DFT results

1. calcite-type titanium borate: GGA-PBE volume 9.6 Å³/atom; vs experiment: volume 9.42 Å³/atom (diffraction)
2. tetragonal CoSr2Tl2O7 (space group P-42_1m, no. 113): r²SCAN density 6.17 g/cm³, cohesive energy 4.26 eV/atom
3. orthorhombic cesium tin iodide (space group Pnma, no. 62): GGA-PBE density 4.44 g/cm³, energy above competing phases -19 meV/atom, cohesive energy 2.53 eV/atom
4. triclinic PbF3 (space group P1, no. 1): r²SCAN volume 14.8 Å³/atom
5. rhombohedral rhodium(III) oxide (space group R-3c, no. 167), ISPIN = 1: r²SCAN density 7.97 g/cm³, cohesive energy 4.77 eV/atom; vs experiment: Rh2O3 (rhombohedral, R-3c): density 8.2 g/cm³
6. cubic GaNi2O4 (space group Fd-3m, no. 227): r²SCAN volume 9.8 Å³/atom
7. tetragonal SnRb2Br5Cl (space group I4mm, no. 107): vdW-DF3-opt2 volume 32.2 Å³/atom
8. orthorhombic MnLi2TeSe (space group I2_12_12_1, no. 24): a study of an altermagnet's splitting in HSE06 (with r2SCAN's k-mesh correction) (remark: from a coarse k-mesh) mean altermagnetic splitting in HSE06 0.096 eV
9. tetragonal WTiBr6 (space group P4_2/m, no. 84): r2SCAN+U+rVV10 (remark: the magnetic order is undecided) net moment 0.00 μB/atom
10. SrTaO2N (space group Pmc21): r2SCANh volume 13.2 Å³/atom
11. MoO(OH)3 (space group P1): r2SCAN+D4 energy of formation -1.39 eV/atom
12. monoclinic Bi3Se4Br (space group C2/m, no. 12): r2SCAN+rVV10 density 7.37 g/cm³, energy above competing phases 4 meV/atom, cohesive energy 3.00 eV/atom
13. LaI2 (space group I4/mmm): r2SCAN+rVV10 density 6.01 g/cm³, cohesive energy 4.02 eV/atom, states at Fermi level 0.377 per eV per atom
14. monoclinic Zn2Sr3As4 (space group C2/m, no. 12): r2SCAN+rVV10 energy of formation -1.04 eV/atom
15. Ti2TaCo6Ge3 (space group P-3m1): r²SCAN net moment 0.58 μB/atom
16. monoclinic Li2V2O9S (space group Cc, no. 9), ISPIN = 1: r2SCAN+U energy of formation -2.14 eV/atom
17. monoclinic Fe3Sr2As4 (space group P2/c, no. 13): r²SCAN density 5.46 g/cm³, cohesive energy 3.88 eV/atom, states at Fermi level 0.123 per eV per atom
18. WCoGa8 (space group Pm-3m): r²SCAN net moment 0.00 μB/atom
19. orthorhombic vanadium antimonate (space group Cmmm, no. 65): r2SCAN+U theoretical band gap 1.37 eV
20. rhombohedral Fe5NaO8 (space group R3m, no. 160): r²SCAN volume 10.8 Å³/atom
21. hexagonal VKCl3 (space group P6_3/mmc, no. 194): GGA-PBE density 2.56 g/cm³, energy above competing phases -26 meV/atom, cohesive energy 3.67 eV/atom
22. monoclinic In3YCl6 (space group P2_1/c, no. 14): r2SCAN+rVV10 energy of formation -1.68 eV/atom
23. rhombohedral potassium tin tribromide (space group R3c, no. 161): r2SCAN+rVV10 net moment 0.00 μB/atom
24. hexagonal VBaLiO4 (space group P6_3, no. 173): GGA-PBE theoretical band gap 3.83 eV
25. orthorhombic lithium manganese oxide (space group Imma, no. 74): r2SCAN+U+rVV10 energy of formation -2.07 eV/atom; vs experiment: LiMn2O4 (Fd-3m): formation enthalpy -1381 kJ/mol (298 K)
26. orthorhombic ordered ThSe0.5S1.5 (space group Pmc2_1, no. 26): DD-RSH-CAM with spin-orbit coupling theoretical band gap 1.25 eV
27. Na2LiSb (space group P4/nmm): r2SCAN+rVV10 net moment 0.00 μB/atom
28. tetragonal potassium aluminate (space group I-42d, no. 122): HSE06 theoretical band gap 5.81 eV
29. rhombohedral EuSiF6 (space group R-3, no. 148): GGA-PBE volume 17.0 Å³/atom
30. Rb2MnBr5 (space group P4/mmm), transition: Néel: PBE force theorem Curie-Weiss temperature by the force theorem -370 K, magnon bandwidth by the force theorem 51 meV, magnon speed by the force theorem 40.4 km/s
31. hexagonal MnNbSi (space group P-62m, no. 189), double counting: fixed, kelvin: 600: PBEsol+DMFT at 600 K with a fixed double counting, paramagnetic paramagnet's gap by DMFT 0.0 eV, mass enhancement by DMFT 3.1, electronic heat capacity coefficient γ by DMFT, per formula unit 25.6 mJ/(mol K²), paramagnet's largest lasting local moment along one axis by DMFT 1.6 μB, largest instantaneous local moment along one axis by DMFT 2.45 μB
32. orthorhombic IrNi3GdB (space group Cmm2, no. 35): r²SCAN largest atomic moment 7.07 μB, magnetisation 1.01 T, size of the spin polarisation at Fermi level 30 %, lead of parallel spins over the best other order 8 meV per magnetic atom